Computed values

| formula | space group | system | theory | volume [Å³ per atom] | experiment |
|---|---|---|---|---|---|
| 1:2 ordered perovskite Ba3MgNb2O9 | - | - | r2SCAN | 14 | volume = 13.64 Å³/atom (diffraction) |
| K2TaNbO6 | R3m | +0.75% biaxial strain in the (0001) plane | PET-OMat-S (machine-learned potential) | 14 | - |